formula  space group  system  theory  atomic volume [Å3/atom]  lab value
Ca5ZnO6  P-6m2  -  DFT (r2SCAN)  15.7  -
KCl  -  pressure: 1 GPa  DFT (PBE)  30.7  KCl (Fm-3m) at ambient pressure: volume 31.15 Å³/atom (diffraction)
4H-Ge  -  +1.2% equibiaxial strain in (0001)  GFN1-xTB (tight binding)  24.8  unstrained Ge (Fd-3m): volume 22.64 Å³/atom (298 K, diffraction)
Nb2Zr3O10  R-3m  at 2 GPa  DFT (PBEsol)  10.5  -